Computed values

Formula, Symmetry, System, Functional, Remark, Highest optical phonon frequency at Γ [cm-1], experimental value
Na3ZnF6, R3, -, GGA-PBEsol, without LO-TO splitting, 436, -
barium rhodium tantalum oxide Ba2RhTaO6, "Fm-3m, no. 225", -, r²SCAN, without LO-TO splitting, 803, -
AsB3PSb, "Cm, no. 8", -, GGA-PBEsol, without LO-TO splitting, 763, -
epsilon-indium(II) selenide, "P-6m2, no. 187", +0.8% uniaxial deformation along [0001], DFT-LDA, without LO-TO splitting, 231, unstrained InSe (P-6m2): highest zone-centre phonon = 226 cm⁻¹ (Raman scattering)
rubidium silver bromide RbAgBr2, "P4/nmm, no. 129", constrained to the CsAgBr2 lattice, GGA-PBEsol, without LO-TO splitting, 160, -
TiO2 (titanium(IV) oxide), "P21/c, no. 14", -, HSE, without LO-TO splitting, 1039, "TiO2 (rutile, P42/mnm): highest zone-centre phonon = 826 cm⁻¹ (B2g, highest Raman-active mode)"
gamma-trigermanium tetranitride, "Fd-3m, no. 227", -, DFT-LDA, without LO-TO splitting, 862, "highest zone-centre phonon = 854 cm⁻¹ (polycrystal, Raman)"
delafossite copper(I) aluminate, "R-3m, no. 166", +0.5% (10-10) biaxial strain, PET-OMat-S (machine-learned potential), without LO-TO splitting, 718, "unstrained CuAlO2 (delafossite, R-3m): highest zone-centre phonon = 767 cm⁻¹ (powder, Raman spectroscopy)"
Pb6SSe5, "C2/m, no. 12", -, PET-OMAD-S (machine-learned potential), without LO-TO splitting, 160, -
C2N2Ti3V, "P4mm, no. 99", -, PET-OMAD-S (machine-learned potential), without LO-TO splitting, 707, -
Sr-Sc-Al compound SrScAl2, "Amm2, no. 38", -, HSE, without LO-TO splitting, 336, -
AlAs2Ga2N, "Imm2, no. 44", -, GGA-PBEsol, without LO-TO splitting, 484, -
hexagonal molybdenum monophosphide, -, +2% (11-20) biaxial strain, GGA-PBEsol, without LO-TO splitting, 395, "unstrained MoP (P-6m2): highest zone-centre phonon = 409 cm⁻¹ (single crystal, Raman at room temperature)"
ZrTe, P-6m2, -1.5% uniaxial strain along [11-20], GGA-PBEsol, without LO-TO splitting, 212, -
Cu-In compound CuIn5, "P4/mmm, no. 123", constrained to the AuIn5 lattice, PET-OMat-S (machine-learned potential), without LO-TO splitting, 94, -
yttrium molybdenum nitride YMoN3, "Ama2, no. 40", -, HSE, without LO-TO splitting, 966, -